{"compound": "orthorhombic TlTaS3", "space_group": "Pnma", "method": "HSE06 hybrid DFT", "computed VBM–CBM gap [eV]": 1.10, "experimental value": "optical gap 0.78 eV (at an unstated temperature)"}
{"compound": "tetragonal Hf4NiP", "space_group": "P4/mcc", "method": "r2SCAN meta-GGA", "computed VBM–CBM gap [eV]": 0.00}